Within r2SCAN+rVV10, rhombohedral Bi3InTe4 in R-3m is found to have a shear modulus of 13 GPa and a Young's modulus of 35 GPa.
Within r2SCAN+D4, tetragonal Nb3S2 in I4/mmm is found to have a shear modulus of 59 GPa and a Young's modulus of 140 GPa.
SrMn2F6 in P-31m was studied in r2SCAN+U, where its shear modulus equals 23 GPa and its Young's modulus equals 62 GPa.
Within r2SCAN, triclinic CdSnGeAsP in P1 is found to have a shear modulus of 31 GPa and a Young's modulus of 78 GPa.
Within r2SCAN, TaOs3 in Pm-3m is found to have a shear modulus of 183 GPa and a Young's modulus of 468 GPa.
orthorhombic La3Zn2Sn2 in Immm was studied in PBEsol, where its shear modulus equals 27 GPa and its Young's modulus equals 71 GPa.
Within r2SCAN, hexagonal Na3YSi2O7 in P63 is found to have a shear modulus of 44 GPa and a Young's modulus of 111 GPa.
orthorhombic Sc3O4Br in Cmcm was studied in r2SCAN, where its shear modulus equals 51 GPa and its Young's modulus equals 137 GPa.
orthorhombic PuPt in Cmcm was studied in r2SCAN, where its shear modulus equals 30 GPa and its Young's modulus equals 82 GPa.
PbFCl-type LaSF was studied in r2SCAN, where its shear modulus equals 47 GPa and its Young's modulus equals 122 GPa.
PbY2O2 in I4/mmm was studied in PBEsol, where its shear modulus equals 35 GPa and its Young's modulus equals 88 GPa.
LaNbSi3 in P63/mmc was studied in r2SCAN, where its shear modulus equals 80 GPa and its Young's modulus equals 196 GPa.
Within r2SCAN, orthorhombic AlZr6N4 in Cmcm is found to have a shear modulus of 113 GPa and a Young's modulus of 282 GPa.
Ho2MgTe4 in Fd-3m was studied in r2SCAN+rVV10, where its shear modulus equals 15 GPa and its Young's modulus equals 41 GPa.
Within r2SCAN+rVV10, orthorhombic SrV2O5 in Pmmn is found to have a shear modulus of 46 GPa and a Young's modulus of 113 GPa.
Within r2SCAN, monoclinic Sc16MgCo24Ir7 in C2/m is found to have a shear modulus of 53 GPa and a Young's modulus of 143 GPa.
CaBiVO5 in Pbca was studied in r2SCAN, where its shear modulus equals 38 GPa and its Young's modulus equals 98 GPa.
Within r2SCAN+rVV10, GePN3 in P21 is found to have a shear modulus of 94 GPa and a Young's modulus of 222 GPa.
PrPd2Cu2Ag in Imm2 was studied in r2SCAN, where its shear modulus equals 45 GPa and its Young's modulus equals 121 GPa.
Within r2SCAN+U, CaV3O8 in C2/m is found to have a shear modulus of 41 GPa and a Young's modulus of 102 GPa.
tetragonal Sr24CrHf3O32 in P4/mmm was studied in r2SCAN, where its shear modulus equals 59 GPa and its Young's modulus equals 147 GPa.
Within r2SCAN, Ba3ZnO4 in Pnma is found to have a shear modulus of 20 GPa and a Young's modulus of 55 GPa.
Within r2SCAN, cubic PmAg2Cd in Fm-3m is found to have a shear modulus of 7 GPa and a Young's modulus of 21 GPa.
Experiment gives Cu3Sn (Pmmn) a shear modulus of 46.7 GPa (ultrasonic pulse-echo). Experiment gives Cu3Sn (phase not stated) a Young's modulus of 141 GPa (intermetallic grain in 78Bi-14Cu-8Sn solder, nanoindentation). Within r2SCAN, ε-Cu3Sn in Cmcm is found to have a shear modulus of 46 GPa and a Young's modulus of 123 GPa.